DFT results

Compound  Space group  Case  experimental value  Theory  Remark  Result
hexagonal BaAlBO3F2  P63/m  under an applied pressure of 12 GPa  BaAlBO3F2 (P63/m) at ambient pressure: volume 12.12 Å³/atom (diffraction)  PET-OMAD-S (machine-learned potential)  -  cell volume per atom 10.6 A^3/atom
tetragonal bismuth(III) oxybromide  P4/nmm  (001) plane strained biaxially by -1.5%  -  PET-OMAD-S+D3(BJ) (machine-learned potential)  doubtful: it relaxed to a cell whose proportions differ from the given one's by over 8%  strain-induced change in total energy 4.200 meV per atom; mean in-plane stress σ∥ (positive = tensile) -2.191 GPa
trigonal Mn2Fe5Co  P3m1  -  -  MEAM (force field)  -  c44 38.43 GPa; isotropic Poisson ratio (VRH) 0.373; polycrystalline longitudinal elastic wave velocity vl 5.425 km/s; shear sound speed (polycrystalline) 2.437 km/s; Debye temperature from elastic wave velocities 359.6 K
GeSbGaTe4  -  2D sheet  -  DFT-PBEsol  doubtful  workfunction 4.57 eV
tetragonal HfAg  P4/nmm  -  -  vdW-DF2  -  B0 96 GPa
cubic AgPd2Zn  Fm-3m  I4/mmm symmetry prior to optimization  -  DFT-r2SCAN  -  electronic density of states near the Fermi level (within about 0.2 eV) 0.193 states/eV per atom; avg. Fermi velocity vF 9.426 10⁵ m/s; Voigt–Reuss–Hill shear modulus 26.03 GPa; E_VRH 73.78 GPa; c11 156.9 GPa; c12 143.8 GPa
Ruddlesden-Popper Ca3Ti2O7  -  -  a = 19.507 Å (295 K, powder XRD, on the paper's own axes), density 3.75 g/cm³ (annealed at 1200 C)  DFT-r2SCAN  -  a-axis length 19.46 Å; b lattice parameter 5.415 Å; lattice parameter c 5.453 Å; crystallographic density Dx 3.790 g/cm^3; avg. NN distance rNN 2.035 Å; min. O–1NN distance 1.931 Å
rhombohedral Fe2Co3Ni2  R3m  using the Ru2Co3Ni2 cell parameters  -  DFT-r2SCAN  -  calculated band gap Eg 0.00 eV